Simulation summary

HSEsol run on LiBaSb (space group P-6m2) finished: V/N = 30.9 Å^3/atom [expt.: LiBaSb (P63/mmc): volume 31.22 Å³/atom (293 K, diffraction)]
r²SCAN run on SrS·2H2O (space group P4mm) finished: V/N = 11.4 Å^3/atom
r²SCAN+rVV10 run on monoclinic Mg(OH)2 (space group Cm) finished: V/N = 7.8 Å^3/atom [expt.: Mg(OH)2 (P-3m1): volume 8.15 Å³/atom (diffraction)]
r²SCAN+U run on triclinic calcium iron oxide Ca2Fe3O7 (space group P-1) finished: V/N = 10.7 Å^3/atom
HSEsol run on AgBr (space group F-43m) finished: V/N = 29.4 Å^3/atom [expt.: AgBr (Fm-3m): volume 24.04 Å³/atom (diffraction)]
GGA-PBE run on cubic sodium bismuth sulfide NaBiS2 (space group Fd-3m) finished: V/N = 24.4 Å^3/atom
GGA-PBE run on monoclinic W-Ni-Os compound WNi2Os3 (space group P21/m), no spin finished: V/N = 13.4 Å^3/atom
GGA-PBE run on monoclinic aluminum chromium sulfide AlCrS3 (space group C2) finished: V/N = 17.8 Å^3/atom
r²SCAN run on cubic Ni-Pd-Zn compound NiPdZn2 (space group Fm-3m) finished: V/N = 12.8 Å^3/atom
GGA-PBE run on tetragonal thorium cobalt silicide ThCo2Si2 (space group I4/mmm) finished: V/N = 15.7 Å^3/atom
r²SCAN run on trigonal scandium iridium oxide Sc2IrO6 (space group P-31m) finished: V/N = 11.2 Å^3/atom
r²SCAN run on tetragonal Ba2Mo5O6N3 (space group P-4m2) finished: V/N = 12.6 Å^3/atom